First-principles data

Formula & Space group & Method & Energy of formation [eV/atom] & experiment \\
\hline
KCu3S2 & C2/m & r²SCANh & -0.63 & - \\
orthorhombic MoTa₂C₃ & Immm, orthorhombic & r2SCAN & -0.41 & - \\
tetragonal Y₂Si₃O₃N₄ & P4̄2₁m, tetragonal & r2SCAN & -2.34 & - \\
orthorhombic Y₇SbS₅ & Cmcm, orthorhombic & PBEsol & -1.86 & - \\
monoclinic YCBr & C2/m, monoclinic & rev-vdW-DF2 & -1.18 & - \\
hexagonal CuLa₃SiSe₇ & P6₃, hexagonal & r2SCAN & -1.70 & - \\
tetragonal In₂MgGeN₄ & I4̄2m, tetragonal & HSE06 & -0.24 & - \\
LiNbO3-type SnMgO₃ & - & r2SCAN & -2.31 & - \\
monoclinic CuHo₅S₄ & C2/m, monoclinic & r2SCAN & -1.87 & - \\
orthorhombic Cd₃SrO₄ & Cmmm, orthorhombic & r2SCAN & -1.67 & - \\
TaSi2 & I4/mmm & r2SCAN & -0.38 & TaSi2 (hexagonal, P6222): formation enthalpy = -119.2 kJ/mol, or -0.4118 eV/atom \\
orthorhombic RhGe & Pnma, orthorhombic & r2SCAN & -0.56 & formation enthalpy = -113.8 kJ/mol (direct synthesis calorimetry) \\
YAgTe2 & P-421m & r2SCAN & -1.10 & - \\
rhombohedral GaFe₆ & R3̄m, rhombohedral & r2SCAN & -0.07 & - \\
triclinic Sn₁₁RhSr₄O₁₆ & P1, triclinic & r2SCAN & -1.73 & - \\
orthorhombic Ti₂HfN & Cmmm, orthorhombic & r2SCAN & -1.12 & - \\